DFT results

formula & space group & system & expt. & functional & remark & result \\
\hline
Bi$_{2}$Sb$_{2}$S$_{3}$Te$_{3}$ & C2/m, no. 12 & - & - & PBE+D3(BJ) & - & shear modulus (Hill average) 21.18 GPa; Young's modulus (Hill average) 52.52 GPa \\
ordered Cd$_{0.5}$Zn$_{0.5}$O & P3m1, no. 156 & +2.25% biaxial strain in the (0001) plane & - & LDA & without LO-TO splitting & highest zone-center phonon frequency 556 cm-1 \\
AlNbO$_{4}$ & P$\bar{4}$m2, no. 115 & - & - & PBE & doubtful & hole mass (harmonic mean over directions) 1.055 m_e \\
CaSe2 & I4/mmm & +3% uniaxial strain along [001] & - & PBE+D3(BJ) & - & volume 26 Å³/atom \\
ordered AlP$_{0.75}$As$_{0.25}$ & Amm2, no. 38 & +1% biaxial strain in the (001) plane & - & LDA & - & hole mass (harmonic mean over directions) 0.288 m_e \\
MgZn$_{2}$O$_{3}$ & Cm, no. 8 & +2.4% uniaxial strain along [100] & - & PET-OMat-S (machine-learned potential) & - & energy relative to the unstrained cell 2.686 meV/atom; uniaxial stress, positive in tension 2.884 GPa \\
Al$_{3}$AsSb$_{2}$ & P3m1, no. 156 & +1.5% uniaxial strain along [11-20] & - & PBE & - & energy relative to the unstrained cell 1.547 meV/atom; uniaxial stress, positive in tension 1.187 GPa \\
CoNi$_{3}$Si$_{4}$ & Pm, no. 6 & +1.5% biaxial strain in the (010) plane & - & PET-OMAD-S (machine-learned potential) & - & volume 12 Å³/atom \\
WO3 & P1 & - & - & PBE & doubtful & hole mass (harmonic mean over directions) 2.623 m_e \\
CoSe & Fm$\bar{3}$m, no. 225 & at 3 GPa & CoSe (P63/mmc) at ambient pressure: volume 15.12 Å³/atom (diffraction) & SevenNet-0 (machine-learned potential) & - & volume 15 Å³/atom \\
Ba4NiZn & F-43m & - & - & PBE & - & net magnetic moment 0.0 μB/atom \\
CoPtSi$_{2}$ & P4mm, no. 99 & - & - & LDA & - & mean Fermi velocity 3.613 10⁵ m/s \\
PdNi$_{3}$Sn$_{2}$Si$_{2}$ & Pm, no. 6 & - & - & PBE & - & formation energy -0.3 eV/atom \\
Heusler TaRu2Al & Fm-3m & at 15 GPa & - & PBE & - & volume 14 Å³/atom \\
ordered Mg$_{0.5}$Zn$_{0.5}$O & R$\bar{3}$m, no. 166 & - & - & r2SCAN & - & lattice constant a 3.001 Å; lattice constant c 14.63 Å; density 5.315 g/cm³; mean distance to the nearest neighbour 2.107 Å \\
CuInSe2 & P-4m2 & -1% biaxial strain in the (001) plane & unstrained CuInSe2 (I-42d): volume 24.26 Å³/atom (diffraction) & WC & - & volume 24 Å³/atom \\